crystal  space group  system  functional  mean atomic volume [Å³ per atom]  observed
Ba2PCl  R-3m, no. 166  uniaxial strain ∥ [1-100]: +1.5%  DFT (LDA)  32.7  unstrained Ba2PCl (R-3m): volume = 35.15 Å³/atom (diffraction)